First-principles data

## MnFePtNi9 [P4mm], -1.2% biaxial strain in the (001) plane
SevenNet-l3i5 (machine-learned potential) results
mean atomic volume: 11.3 Å³ per atom

## N (nitrogen) [Cmcm, No. 63], under an applied pressure of 4.5 GPa
HSE06+D3 results
calculated band gap: 8.55 eV
measured: N2 (Pa-3): optical gap 8.5 eV (film, 6 K, VUV absorption)

## UNi4In [F-43m]
HSE results
magnetization M: 0.59 μB/atom

## HfCrRuAl [F-43m], spins parallel
GGA-PBEsol results
largest local magnetic moment (spin contribution): 2.671 Bohr magnetons

## Mn₂CoGe [F-43m, No. 216], under an applied pressure of 16 GPa
DFT-LDA results
electronic DOS in a window of about ±0.2 eV centered on the Fermi energy: 0.866 states/eV per atom
mean Fermi velocity ⟨vF⟩: 1.370 10⁵ m/s
spin polarization near the Fermi level: 83.15 %
largest local magnetic moment (spin contribution): 2.286 Bohr magnetons

## Ta₂NbRu₃ [P4/mmm, No. 123], under an applied pressure of 20 GPa
r²SCAN results
mean atomic volume: 14.8 Å³ per atom

## CuNiPt2 [P-1]
HSEsol results
calculated band gap: 0.00 eV

## BiSbSe₂Te [P3m1, No. 156], lattice fixed to that of InSbSe₂Te
rev-vdW-DF2 results
calculated band gap: 0.42 eV
measured: unstrained BiSbSe2Te (phase not stated): band gap 0.3 eV (single crystal, approximate, bulk gap of topological insulator)

## Nb₂Mo₃Se₁₀ [Cm, No. 8], -2.4% (001) biaxial strain
r²SCAN+D3(BJ) results
electronic DOS in a window of about ±0.4 eV centered on the Fermi energy: 0.280 states/eV per atom
elastic strain energy: 9.793 meV/atom
mean in-plane stress (negative in compression): -3.334 GPa

## CoNiCu2 [P-6m2]
SOGGA results
mean atomic volume: 10.8 Å³ per atom

## PdPt [Cmmm, No. 65]
PBEsol+DMFT results
calculated band gap: 0.00 eV

## Ag₉Cu [P4/m, No. 83], +1.5% (100) biaxial strain
GFN1-xTB (tight binding) results
mean atomic volume: 18.6 Å³ per atom